Crystal & Symmetry & Case & experiment & Theory & Remark & Result \\
\hline
RuCu$_8$ & I4/mmm, tetragonal & - & - & MACE-MPA-0 (machine-learned potential) & - & volume 12 Å³/atom \\
C$_{20}$H$_{14}$F$_4$O$_4$ & P$\bar{1}$, triclinic & at 2 GPa & C20H14F4O4 (P-1) at ambient pressure: volume 10.56 Å³/atom (203 K, diffraction) & CHGNet 0.3.0+D3(BJ) (machine-learned potential) & - & volume 8 Å³/atom \\
Fe2CoCuB4 & Imm2, No. 44 & -2.4% [100] uniaxial strain & - & MACE-MPA-0 (machine-learned potential) & - & volume 8 Å³/atom \\
Sn5Se4Te & I4/mmm & - & - & DFT (r2SCAN) & - & reflectance at 589 nm 61.75 %; refractive index at 589 nm 4.858; extinction coefficient at 589 nm 4.060; refractive index at 193 nm 0.987; extinction coefficient at 193 nm 1.492 \\
Fr$_2$TiH$_6$ & P$\bar{3}$m1, trigonal & - & - & hybrid DFT (HSE06) & - & volume 20 Å³/atom \\
IrPtAg$_2$Al$_4$ & P4mm, tetragonal & +3% uniaxial strain along [100], other dimensions held & - & DFT (r2SCAN) & - & mean distance to the nearest neighbour 2.705 Å; shortest distance from Al to its first shell of neighbours 2.597 Å; longest distance from Al to its first shell of neighbours 3.130 Å \\
TiMoS$_2$Te$_2$ & P3m1, trigonal & on the lattice of ZrMoS2Te2 & - & SCAN & - & density of states within about 0.2 eV of the Fermi level 0.407 states/eV per atom \\
Ni$_5$O$_8$ & F$\bar{4}$3m, cubic & - & - & r²SCAN+rVV10 & doubtful & energy of formation -1.0 eV/atom \\